Computed values

Q: What does HSEsol give for tetragonal intermetallic TaIr<sub>3</sub> [I4/mmm]?
A: The DOS near E<sub>F</sub> (about ±0.2 eV) is 0.396 states/eV per atom.

Task: estimate the r2SCAN meta-GGA result for tetragonal niobium arsenide (NbAs) [I4<sub>1</sub>md].
Answer: incompressibility 171 GPa
Experiment gives it a bulk modulus of 180 GPa (tetragonal, high-pressure XRD).

Q: What does r2SCAN meta-GGA give for rhombohedral ScGe<sub>3</sub>O<sub>6</sub>H<sub>3</sub> [R3m] (pressure: 1.5 GPa)?
A: The electron band mass is 0.80 mₑ.

Task: estimate the SevenNet-l3i5 (machine-learned potential) result for γ-UNa<sub>2</sub>F<sub>6</sub>.
Answer: incompressibility 39 GPa

Q: What does GGA-PBEsol give for MgHg4Se2Te3 [C2/m]?
A: The V/N is 25.3 Å3/atom.

Q: What does EAM (force field) give for TiCu4 [I4/m]?
A: The elastic constant C<sub>11</sub> is 111.7 GPa, the elastic constant C<sub>12</sub> is 55.50 GPa, the elastic constant C<sub>13</sub> is 55.61 GPa, the elastic constant C<sub>33</sub> is 75.62 GPa and the elastic constant C<sub>44</sub> is 40.83 GPa.

Task: estimate the EV93 result for monoclinic gallium aluminum phosphide GaAl<sub>2</sub>P<sub>3</sub> [Cc] (ε_[100] = +1%, uniaxial).
Answer: directional harmonic mean hole mass ⟨1/m<sub>h</sub>*⟩⁻¹ 0.356 mₑ

Task: estimate the mBEEF result for orthorhombic molybdenum cobalt silicide Mo<sub>2</sub>Co<sub>3</sub>Si<sub>4</sub> [Imm2] (ε<sub>biax</sub> = +3.6% in the (001) plane, all other strains zero).
Answer: DOS near E<sub>F</sub> (about ±0.2 eV) 0.752 states/eV per atom

Task: estimate the TASK result for orthorhombic Cu<sub>3</sub>BrI<sub>2</sub> [Imm2].
Answer: directional harmonic mean hole mass ⟨1/m<sub>h</sub>*⟩⁻¹ 0.653 mₑ

Task: estimate the MS-B86bl result for rhombohedral VBSe [R-3m].
Answer: DOS near E<sub>F</sub> (about ±0.2 eV) 0.322 states/eV per atom

Task: estimate the r2SCAN meta-GGA result for orthorhombic intermetallic LaPd [Pnma].
Answer: V/N 25.5 Å3/atom

Q: What does r2SCAN meta-GGA give for monoclinic GaIn<sub>3</sub>P<sub>3</sub>As [Cm]?
A: The volumetric mass density is 4.849 g cm⁻³, the avg. NN distance r<sub>NN</sub> is 2.477 Å, the unit-cell parameter a is 13.69 Å, the b is 4.125 Å, the c-axis length is 7.164 Å and the angle β between the conventional lattice vectors a and c is 99.89 degrees.

Task: estimate the HSE06 hybrid DFT result for Cs2UCl6 [P-3m1, no. 164].
Answer: magnetization M 0.22 Bohr magnetons per atom

Q: What does MACE-MPA-0 (machine-learned potential) give for rhombohedral Ga<sub>7</sub>NP<sub>3</sub>As<sub>3</sub> [R3m]?
A: The frequency of the lowest Γ-point optical mode (negative values denote imaginary frequencies) is 35.93 cm-1.

Q: What does GGA-PBEsol give for tetragonal magnesium copper nickel oxide Mg<sub>5</sub>CuNi<sub>2</sub>O<sub>8</sub> [P4/mmm] (remark: doubtful)?
A: The ΔE<sub>f</sub> is -1.95 eV per atom.

Task: estimate the HSE06 hybrid DFT result for KRb5Cu2Br4 [C2/m, no. 12].
Answer: volumetric mass density 2.939 g cm⁻³, avg. NN distance r<sub>NN</sub> 3.453 Å, unit-cell parameter a 8.569 Å, b 14.94 Å, c-axis length 8.567 Å and angle β between the conventional lattice vectors a and c 109.8 degrees